Computed values

With vdW-DF-cx, we obtain for monoclinic ordered TiCl₁.₅I₁.₅ [Pm] (ε_[010] = +1.5%, uniaxial) a net magnetization of 0.00 μB per atom.
Calculations on hexagonal ScTi₆Sn₆ [P6/mmm] with DFT (r2SCAN) yield a N(E) within ~0.4 eV of EF of 0.927 states/eV per atom.
Calculations on zinc-blende SiGe [F-43m] (-1.6% biaxial strain in the (110) plane) with DFT-PBE (remark: without LO-TO splitting) yield a highest-frequency Γ mode without LO–TO splitting of 411 cm^-1. Measurements on Si0.5Ge0.5 (diamond-type random alloy, Fd-3m) find a highest zone-centre phonon of 490 cm⁻¹ (film, 300 K, Raman scattering).
With DFT (r2SCAN), we obtain for tetragonal AlPO₄ [I4̄] (-1.5% equibiaxial strain in (001)) a conduction-band effective mass of 0.55 m0.